Computed values

BiCdClO2 (P21/m, No. 11) by vdW-DF2 -> cell parameter a 6.416 Å, b lattice parameter 4.313 Å, cell length c 7.788 Å, β 98.91 ° [measured: a = 7.588, b = 4.14, c = 6.059 Å (293 K, powder X-ray diffraction, on the paper's own axes)]
orthorhombic germanium disulfide (Fdd2, No. 43) by vdW-DF2 -> cell parameter a 12.252 Å, b lattice parameter 23.435 Å, cell length c 7.069 Å [measured: a = 11.66, b = 22.34, c = 6.86 Å (diffraction, on the paper's own axes)]